## AuTe2I (Pmma), -2.4% [010] uniaxial strain
r2SCAN results
a-axis lattice constant: 13.10 Å
b-axis lattice constant: 3.993 Å
lattice constant c: 4.843 Å
density ρ: 7.593 g/cm3
average nearest-neighbor distance: 2.882 Å
distance from gold to the closest atom in its first coordination shell: 2.696 Å
experiment: AuTe2I (Pmma): a = 12.579, b = 4.056, c = 4.741 Å (diffraction, on the paper's own axes)

## HfMoP2 (hafnium molybdenum phosphide) (Imm2), -1.2% [100] uniaxial strain
PBE results
a-axis lattice constant: 3.226 Å
b-axis lattice constant: 3.442 Å
lattice constant c: 11.64 Å
density ρ: 8.648 g/cm3
average nearest-neighbor distance: 2.505 Å
distance from hafnium to the closest atom in its first coordination shell: 2.591 Å

## Al2B3N5 (R3m), +1.5% [0001] uniaxial strain
PBEsol results
a-axis lattice constant: 2.778 Å
lattice constant c: 34.82 Å
density ρ: 3.349 g/cm3
average nearest-neighbor distance: 1.633 Å
distance from boron to the closest atom in its first coordination shell: 1.534 Å
largest B–ligand distance in the first coordination shell: 1.692 Å

## GeScSbSe4 (I-4m2), -1.2% [001] uniaxial strain
PBEsol results
a-axis lattice constant: 5.558 Å
lattice constant c: 10.81 Å
density ρ: 5.521 g/cm3
average nearest-neighbor distance: 2.715 Å
distance from germanium to the closest atom in its first coordination shell: 2.777 Å
largest Ge–ligand distance in the first coordination shell: 2.781 Å

## ZnSnO2 (P4mm)
PBE+D3(BJ) results
a-axis lattice constant: 3.880 Å
lattice constant c: 4.468 Å
density ρ: 5.335 g/cm3
average nearest-neighbor distance: 2.071 Å

## InAlP2 (indium aluminum phosphide) (P3m1), ε_biax = +2% in the (11-20) plane
PBEsol results
a-axis lattice constant: 4.046 Å
lattice constant c: 6.718 Å
density ρ: 3.613 g/cm3
average nearest-neighbor distance: 2.434 Å
distance from aluminum to the closest atom in its first coordination shell: 2.396 Å
largest Al–ligand distance in the first coordination shell: 2.453 Å

## cubic perovskite BaZrO3, -0.5% [111] uniaxial strain
PBE results
a-axis lattice constant: 4.233 Å
density ρ: 6.056 g/cm3
average nearest-neighbor distance: 2.290 Å
distance from barium to the closest atom in its first coordination shell: 2.987 Å
largest Ba–ligand distance in the first coordination shell: 2.999 Å
average strain perpendicular to the loading direction: 0.131 %
experiment: unstrained BaZrO3 (cubic perovskite, Pm-3m): density = 6.23 g/cm³ (theoretical density); unstrained BaZrO3 (perovskite, Pm-3m): a = 4.18 Å

## Sc2YAlO6 (scandium yttrium aluminum oxide) (P-6m2), under an applied pressure of 16 GPa
LDA results
a-axis lattice constant: 3.361 Å
lattice constant c: 11.23 Å
density ρ: 4.561 g/cm3
average nearest-neighbor distance: 1.953 Å
mean bond length between the Y site and its 5 nearest neighbours: 2.030 Å

## Ba2ZrTiO6 (barium zirconium titanium oxide) (P4/mmm), +1% [110] uniaxial strain
LDA results
a-axis lattice constant: 4.079 Å
lattice constant c: 8.044 Å
density ρ: 6.327 g/cm3
average nearest-neighbor distance: 2.155 Å
distance from zirconium to the closest atom in its first coordination shell: 2.039 Å
largest Zr–ligand distance in the first coordination shell: 2.106 Å

## anatase TiO2 (I41/amd)
PBEsol results
a-axis lattice constant: 3.766 Å
lattice constant c: 9.554 Å
density ρ: 3.914 g/cm3
average nearest-neighbor distance: 1.927 Å
experiment: a = 3.785, c = 9.513 Å (anatase, powder, diffraction database), density = 3.9 g/cm³ (anatase, specific gravity)

## MgZn3S4 (magnesium zinc sulfide) (Pm)
PBEsol results
a-axis lattice constant: 6.277 Å
b-axis lattice constant: 3.833 Å
lattice constant c: 6.661 Å
density ρ: 3.612 g/cm3
average nearest-neighbor distance: 2.331 Å
angle between the a and c axes of the conventional cell: 90.04 °

## Sm2TiAlO6 (samarium titanium aluminum oxide) (P4/mmm), under an applied pressure of 3 GPa
PBE results
a-axis lattice constant: 3.841 Å
lattice constant c: 7.628 Å
density ρ: 6.958 g/cm3
average nearest-neighbor distance: 2.048 Å
distance from oxygen to the closest atom in its first coordination shell: 1.875 Å
largest O–ligand distance in the first coordination shell: 1.939 Å

## W3VS5Se3 (P3m1), ε_biax = +2% in the (0001) plane
rev-vdW-DF2 results
a-axis lattice constant: 3.281 Å
lattice constant c: 24.89 Å
density ρ: 7.154 g/cm3
average nearest-neighbor distance: 2.458 Å
distance from vanadium to the closest atom in its first coordination shell: 2.356 Å
largest V–ligand distance in the first coordination shell: 2.511 Å

## TiFeO4 (titanium iron oxide) (C222), -0.75% [110] uniaxial strain
PBEsol results
a-axis lattice constant: 5.231 Å
b-axis lattice constant: 9.530 Å
lattice constant c: 5.178 Å
density ρ: 4.315 g/cm3
average nearest-neighbor distance: 1.885 Å
distance from titanium to the closest atom in its first coordination shell: 1.907 Å

## Mn2Rh3Ga2As (Pbam)
PBE results
a-axis lattice constant: 5.432 Å
b-axis lattice constant: 10.19 Å
lattice constant c: 4.088 Å

## IrIn6Ge2O8 (Fm-3m)
PBE results
a-axis lattice constant: 10.25 Å
density ρ: 7.129 g/cm3
average nearest-neighbor distance: 2.065 Å

## NiAs-type MoN (P63/mmc), -2% [1-100] uniaxial strain
PBE results
a-axis lattice constant: 2.819 Å
lattice constant c: 5.704 Å
density ρ: 9.184 g/cm3
average nearest-neighbor distance: 2.168 Å
distance from molybdenum to the closest atom in its first coordination shell: 2.168 Å
largest Mo–ligand distance in the first coordination shell: 2.174 Å
experiment: unstrained MoN (hexagonal): density = 9.18 g/cm³ (theoretical (full) density)

## TiV2NbO8 (Cmmm), -1.5% uniaxial strain along [100]
PBE results
a-axis lattice constant: 6.480 Å
b-axis lattice constant: 6.609 Å
lattice constant c: 5.966 Å
density ρ: 4.817 g/cm3
average nearest-neighbor distance: 1.958 Å
distance from oxygen to the closest atom in its first coordination shell: 1.922 Å

## δ′-Ti2N, ε_biax = +1.5% in the (001) plane
PBEsol results
a-axis lattice constant: 4.168 Å
lattice constant c: 8.695 Å
density ρ: 4.827 g/cm3
average nearest-neighbor distance: 2.019 Å
distance from nitrogen to the closest atom in its first coordination shell: 2.019 Å
largest N–ligand distance in the first coordination shell: 2.090 Å
experiment: unstrained Ti2N (P42/mnm): density = 4.91 g/cm³ (X-ray density); unstrained Ti2N (tetragonal ordered, I41/amd): a = 4.226, c = 8.452 Å (annealed at 800 K)

## ScInN2 (P-3m1)
r2SCAN results
a-axis lattice constant: 3.249 Å
lattice constant c: 15.84 Å
density ρ: 6.460 g/cm3
average nearest-neighbor distance: 2.285 Å

## Sb3N5 (Cmcm)
PBEsol results
a-axis lattice constant: 4.013 Å
b-axis lattice constant: 10.57 Å
lattice constant c: 10.37 Å
density ρ: 6.573 g/cm3
average nearest-neighbor distance: 2.058 Å
distance from nitrogen to the closest atom in its first coordination shell: 2.007 Å

## HfTi3Si4 (hafnium titanium silicide) (Pm), ε_biax = -2% in the (001) plane
r2SCAN results
a-axis lattice constant: 4.958 Å
b-axis lattice constant: 3.593 Å
lattice constant c: 6.732 Å
density ρ: 6.015 g/cm3
average nearest-neighbor distance: 2.469 Å
distance from titanium to the closest atom in its first coordination shell: 2.536 Å

## BaTiO2S (Pmm2), ε_biax = -1.6% in the (010) plane
PBEsol results
a-axis lattice constant: 3.649 Å
b-axis lattice constant: 4.793 Å
lattice constant c: 4.809 Å
density ρ: 4.921 g/cm3
average nearest-neighbor distance: 2.154 Å
distance from barium to the closest atom in its first coordination shell: 2.969 Å

## Ir2PtNiSi4 (iridium platinum nickel silicide) (Pm), +1.5% [001] uniaxial strain
PBE results
a-axis lattice constant: 5.413 Å
b-axis lattice constant: 3.466 Å
lattice constant c: 6.102 Å
density ρ: 10.89 g/cm3
average nearest-neighbor distance: 2.398 Å
distance from platinum to the closest atom in its first coordination shell: 2.424 Å